Computed values

MgCaGe$_2$O$_6$ in R-3 by PBE -> theoretical direct band gap 3.909 eV
rock-salt SrSe in Fm-3m, +2.25% shear strain between [001] and [110] by PBEsol -> theoretical direct band gap 2.578 eV; vs observed: unstrained SrSe (NaCl type, Fm-3m): smallest direct gap 4.47 eV (single crystal, 2 K, direct gap at X point)
antifluorite Li$_2$Se, -2% [111] uniaxial strain by HSE06@PBE -> theoretical direct band gap 4.381 eV
B3 AlP, +2% biaxial strain parallel to (001), zero out-of-plane strain by B3LYP -> theoretical direct band gap 4.358 eV; vs observed: unstrained AlP (F-43m): smallest direct gap 3.62 eV (experimental value from Madelung's handbook)
InPS$_4$ in I-4 by r2SCAN -> theoretical direct band gap 2.890 eV; vs observed: band gap 3.44 eV
ZnCdSeTe in R3m by HSE06 -> theoretical direct band gap 0.839 eV
AlGaN$_2$ in P4/mmm, under 10 GPa pressure by PBEsol -> theoretical direct band gap 2.558 eV
antifluorite Li$_2$Te in Fm-3m, under 1.5 GPa pressure by PBEsol -> theoretical direct band gap 3.319 eV
HfSiC2 in P3m1 by PBE -> theoretical direct band gap 1.318 eV
KO3Br in R3m, +2.4% biaxial strain in the (0001) plane by HSE06 (remark: doubtful: the step to a band edge, which was taken from another method's bands, may not hold here) -> theoretical direct band gap 5.310 eV
In$_3$P$_2$Sb in I-4m2, constrained to the In$_3$P$_2$As lattice by HSE06 -> theoretical direct band gap 1.033 eV
Ca2AsBr in R-3m by PBEsol -> theoretical direct band gap 1.499 eV
NaCl-type SrS, under 3 GPa pressure by GW (G₀W₀@PBE) -> theoretical direct band gap 4.428 eV; vs observed: SrS (NaCl structure, Fm-3m) at ambient pressure: smallest direct gap 4.83 eV (2 K, at X)
AlBP$_2$ in R3m, +2% [11-20] uniaxial strain by rev-vdW-DF2 -> theoretical direct band gap 1.286 eV
zircon-type HfSiO$_4$, under 6 GPa pressure by PBE -> theoretical direct band gap 5.753 eV
ZB InP, +2.4% [111] uniaxial strain by GW (G₀W₀@PBE) -> theoretical direct band gap 0.991 eV; vs observed: unstrained InP (cubic (-43m), F-43m): band gap 1.35 eV